DFT results

According to GGA-PBEsol, the scandium aluminum oxide Sc3AlO in Pm-3m (remark: without LO-TO splitting) has a highest Γ-point phonon frequency of 508 1/cm.
At the HSE03+SOC level, the zinc platinum arsenide ZnPtAs in F-43m (on the lattice of MgPtAs) (remark: without LO-TO splitting) shows a highest Γ-point phonon frequency of 144 1/cm.
According to GGA-PBEsol, AlB5N6 in P3m1 (+2.25% biaxial strain in the (0001) plane) (remark: without LO-TO splitting) has a highest Γ-point phonon frequency of 1233 1/cm.
At the r²SCAN level, Fr2Ag3I2Br3 in C2/m (remark: without LO-TO splitting) shows a highest Γ-point phonon frequency of 145 1/cm.
According to DFT-LDA, the cadmium lead fluoride CdPbF6 in R-3 (+1.5% biaxial strain in the (0001) plane) (remark: without LO-TO splitting) has a highest Γ-point phonon frequency of 515 1/cm.
According to r²SCAN+rVV10, Mo2NbSe2Te4 in P3m1 (-4.5% biaxial strain in the (0001) plane) (remark: without LO-TO splitting) has a highest Γ-point phonon frequency of 321 1/cm.
At the MACE-MPA-0 (machine-learned potential) level, 2H delafossite cuprous aluminate (remark: without LO-TO splitting) shows a highest Γ-point phonon frequency of 757 1/cm. Measurements on CuAlO2 (delafossite 3R, R-3m) find a highest zone-centre phonon of 773 cm⁻¹ (powder, 300 K, Raman spectroscopy).
According to r²SCAN, Ir2CoNi intermetallic in I-4m2 (remark: doubtful: a missing or small moment may come from starting with too little spin, or none; without LO-TO splitting) has a highest Γ-point phonon frequency of 254 1/cm.
At the PBEsol+D3(BJ) level, alpha-lithium oxide (+4.5% uniaxial strain along [001], other dimensions held) (remark: without LO-TO splitting) shows a highest Γ-point phonon frequency of 569 1/cm. When unstrained Li2O (antifluorite, Fm-3m) is measured, the highest zone-centre phonon is 520 cm⁻¹ (powder, Raman spectroscopy).
At the HSE06+D3(BJ) level, Au3F2S in Immm (+2.4% uniaxial strain along [100]) (remark: without LO-TO splitting) shows a highest Γ-point phonon frequency of 373 1/cm.
According to r²SCAN+rVV10, S5Se3Sn3V in Pm (remark: without LO-TO splitting) has a highest Γ-point phonon frequency of 337 1/cm.
According to r²SCAN+D3(BJ), silicon ditelluride (SiTe2) in Ibam (+0.75% biaxial strain in the (001) plane) (remark: without LO-TO splitting) has a highest Γ-point phonon frequency of 413 1/cm.
At the MACE-MPA-0 (machine-learned potential) level, Ti2NP in R3m (remark: without LO-TO splitting) shows a highest Γ-point phonon frequency of 448 1/cm.
At the r²SCAN level, NiLuZn in P-62m (remark: without LO-TO splitting) shows a highest Γ-point phonon frequency of 224 1/cm.
According to DFT-LDA, VPd intermetallic in P4/mmm (remark: without LO-TO splitting) has a highest Γ-point phonon frequency of 245 1/cm.
According to GGA-PBEsol, Y2In intermetallic in P63/mmc (+2.4% uniaxial strain along [1-100], other dimensions held) (remark: without LO-TO splitting) has a highest Γ-point phonon frequency of 161 1/cm.
According to HSE, MoRhAg intermetallic in Imm2 (remark: without LO-TO splitting) has a highest Γ-point phonon frequency of 229 1/cm.
At the MACE-MPA-0 (machine-learned potential) level, CaLaAuZn intermetallic in F-43m (remark: without LO-TO splitting) shows a highest Γ-point phonon frequency of 142 1/cm.
At the r²SCAN level, Zr4CoCu intermetallic in Cmmm (remark: without LO-TO splitting) shows a highest Γ-point phonon frequency of 225 1/cm.
According to PET-MAD-S 1.6 (machine-learned potential), the barium magnesium fluoride BaMgF2 in R-3m (remark: without LO-TO splitting) has a highest Γ-point phonon frequency of 409 1/cm.
At the GGA-PBEsol level, L21 AlCo2Nb (+1.6% biaxial strain in the (001) plane, other dimensions held) (remark: without LO-TO splitting) shows a highest Γ-point phonon frequency of 313 1/cm.
At the GGA-PBEsol level, the mercury thallium chloride HgTl2Cl2 in I4/mmm (remark: without LO-TO splitting) shows a highest Γ-point phonon frequency of 147 1/cm.
At the r²SCAN level, MgSe2Sn4Te3 in R3m (remark: without LO-TO splitting) shows a highest Γ-point phonon frequency of 202 1/cm.
According to rVV10, the zinc bismuth bromide ZnBiBr in Cmcm (remark: without LO-TO splitting) has a highest Γ-point phonon frequency of 174 1/cm.